Computed values

Task: estimate the LDA result for InGaO$_{3}$ [R32] (remark: doubtful: it includes the strain energy of another functional's geometry).
Answer: formation energy per atom -1.91 eV per atom

Q: What does r2SCAN give for BAl$_{3}$Sb$_{4}$ [Pmm2]?
A: The formation energy per atom is 0.33 eV per atom.

Task: estimate the PET-OMat-S (machine-learned potential) result for HfWSi [P3m1].
Answer: formation energy per atom 0.04 eV per atom

Task: estimate the PBEsol result for InCuO [P4322].
Answer: formation energy per atom -0.45 eV per atom

Q: What does LDA give for NbCu [R-3m] (remark: doubtful: it includes the strain energy of another functional's geometry)?
A: The formation energy per atom is 0.26 eV per atom.

As measured, CuInS2 (I-42d) has a formation enthalpy of -222 kJ/mol (give or take 0.034, from 902 to 1,110 K, by Knudsen-cell mass spectrometry).
Task: estimate the PBE result for CuInS$_{2}$ (copper indium sulfide) [P3m1].
Answer: formation energy per atom -0.43 eV per atom

Q: What does MACE-MPA-0 (machine-learned potential) give for MgCuSn$_{2}$H$_{6}$ [Amm2]?
A: The formation energy per atom is 0.18 eV per atom.

Q: What does PBEsol give for BiGaO$_{3}$ [C2/m]?
A: The formation energy per atom is -1.52 eV per atom.

Q: What does SCAN give for Ge3NbO8 [P-4m2] (remark: doubtful: it includes the strain energy of another functional's geometry)?
A: The formation energy per atom is -1.78 eV per atom.

Task: estimate the MACE-MPA-0 (machine-learned potential) result for HfGeO$_{4}$ (hafnium germanate) [Pmn2$_{1}$].
Answer: formation energy per atom -2.69 eV per atom

Q: What does r2SCAN give for ZrVTi2Si4 [Pmm2]?
A: The formation energy per atom is -0.46 eV per atom.

Task: estimate the r2SCAN result for PbGa9 [C2] (remark: doubtful: it includes the strain energy of another functional's geometry).
Answer: formation energy per atom 0.11 eV per atom

As measured, BN (P63/mmc) has a formation enthalpy of -254 kJ/mol, or -1.32 eV/atom (hexagonal (graphite-like)).
Q: What does rev-vdW-DF2 give for h-boron nitride?
A: The formation energy per atom is -1.36 eV per atom.

Task: estimate the PBE result for orthorhombic InAuSr4N2 [Amm2].
Answer: formation energy per atom -0.73 eV per atom

Q: What does LDA give for Mo3VS8 [Imm2] (remark: doubtful: it includes the strain energy of another functional's geometry)?
A: The formation energy per atom is -1.09 eV per atom.

As measured, ZrO2 (monoclinic, P21/c) has a formation enthalpy of -1100 kJ/mol (298 K).
Task: estimate the LAK result for ZrO$_{2}$ (zirconium dioxide) [Pca2$_{1}$] (remark: doubtful: it includes the strain energy of another functional's geometry).
Answer: formation energy per atom -3.79 eV per atom